Computed values

| crystal | symmetry | system | method | result | experimental value |
|---|---|---|---|---|---|
| In2GaAlO6 | P-6m2 | +1.5% biaxial strain in the (11-20) plane | PBE | strain energy 4.140 meV/atom; direction-averaged in-plane stress σ_ip (positive for tension) 4.032 GPa | - |
| α-cristobalite SiO2 | P43212 | - | MACE-MPA-0 (machine-learned potential) | volume per atom 15.5 Å³ per atom | volume = 14.27 Å³/atom (diffraction) |
| KTlH2O2 | Amm2 | at 6 GPa | PBE | lattice parameter a 3.807 Å; b-axis lattice constant 4.028 Å; c-axis lattice parameter 10.55 Å; crystallographic density D_x 5.698 g/cm^3; average nearest-neighbor distance 1.484 Å; ⟨d_NN⟩ (Tl site, 10-fold coordination) 2.808 Å | - |
| CsI | Fm-3m | -3% biaxial strain in the (001) plane | PBE | softest optical mode frequency at q = 0 (negative if unstable) 46.68 cm-1 | - |